Crystal, Space group, System, Functional, Calculated band-gap energy [eV], measured
tetragonal ordered InAs0.5P0.5, P-4m2, +2% uniaxial strain along [001], PBE+D3, 0.0, -
orthorhombic yttrium tantalate, Pbcn, -, PBE0@PBE, 5.9, "YTaO4 (P2/c): optical gap = 5.1 eV (at an unstated temperature, from absorption and luminescence, on a powder)"
PtSeS, P3m1, +1.5% biaxial strain in the (0001) plane, rev-vdW-DF2, 0.0, -
monoclinic InGaAsP, Cm, -1% biaxial strain in the (010) plane, HSE06@PBE, 0.9, -
cubic PbSnHfNbO6, F-43m, -, vdW-DF2, 0.0, -
KCuH2O2, C2, -, PBEsol+D3(BJ), 2.4, -
B2 RuTi, Pm-3m, -, rev-vdW-DF2, 0.0, "band gap = 0 eV (B2, a metal, no gap)"
cubic Rb2VNbO6, Fm-3m, on the lattice of Rb2TaNbO6, HSE06, 1.5, -
LaCu4Ni, Cmmm, -3% biaxial strain in the (001) plane, revPBE, 0.0, -
GaAlPSb, P3m1, -, WC, 0.0, -
Pb2ZrRuO6, R3m, -, PBE, 0.0, -
BaTiO3, Pm-3m, on the lattice of BaTaO3, PBE, 1.6, "unstrained BaTiO3 (Pm-3m): band gap = 3.41 eV (thermal gap from high-temperature equilibrium conductivity (above 600 C), conductivity minimum vs PO2)"
monoclinic ordered MoS0.25Se1.75, Pm, -1.5% biaxial strain in the (001) plane, PBE+D3(BJ), 0.8, -
Ag4ClI3, P3m1, -, LDA, 0.9, -
Sc3Ga2AlN6, Cm, on the lattice of Sc3In2AlN6, PBEsol, 1.1, -
rock-salt SrSe, Fm-3m, at 1 GPa, rSCAN, 2.6, "SrSe (Fm-3m) at ambient pressure: band gap = 3.81 eV (single crystal, optical spectra)"